{"compound": "As2Se2SnTe2", "system": "two-dimensional crystal", "method": "rVV10", "calculated E_g [eV]": 0.25}
{"compound": "ordered Sn2.25Si0.75O4", "space_group": "#21", "method": "PW91", "calculated E_g [eV]": 1.27}
{"compound": "Al3As2Sb", "space_group": "#8", "method": "PBE0", "calculated E_g [eV]": 2.07}
{"compound": "GaMn3", "space_group": "#225", "system": "in the Mn3Si lattice", "method": "DFT (PBE)", "calculated E_g [eV]": 0.00, "observed": "unstrained GaMn3 (tetragonal DO22, I4/mmm): band gap 0 eV (a metal, no gap)"}
{"compound": "carbon dioxide", "space_group": "#46", "system": "(010) in-plane biaxial strain of +2%", "method": "DFT (PBE)", "calculated E_g [eV]": 6.85}
{"compound": "AlLu2O6Sc", "space_group": "#87", "method": "DFT (PBEsol)", "calculated E_g [eV]": 3.58}
{"compound": "ordered In0.5Ga0.5S0.25Se0.75", "space_group": "#156", "system": "-2% axial strain in the [11-20] direction", "method": "r2SCAN+D4", "calculated E_g [eV]": 0.97}
{"compound": "ordered InSb0.5As0.5", "space_group": "#115", "method": "PBE0", "remark": "doubtful: the run may have ended in a false, metastable or unconverged electronic or spin state", "calculated E_g [eV]": 0.00, "observed": "InSb0.5As0.5 (alloy, zinc blende, F-43m): band gap 0.11 eV (film, 5 K, magneto-infrared transmission)"}
{"compound": "N3NbV2", "space_group": "#174", "system": "(0001) in-plane biaxial strain of +0.75%", "method": "rSCAN", "calculated E_g [eV]": 0.00}
{"compound": "O6PbSnZr2", "space_group": "#25", "method": "HSE06@PBE", "calculated E_g [eV]": 2.39}
{"compound": "ordered SnSe0.5Te0.5", "system": "two-dimensional crystal, in the Ge2SeTe lattice", "method": "HSE03", "calculated E_g [eV]": 0.00}
{"compound": "molybdenum(IV) selenide", "system": "two-dimensional crystal", "method": "HSE06 hybrid DFT", "calculated E_g [eV]": 2.06}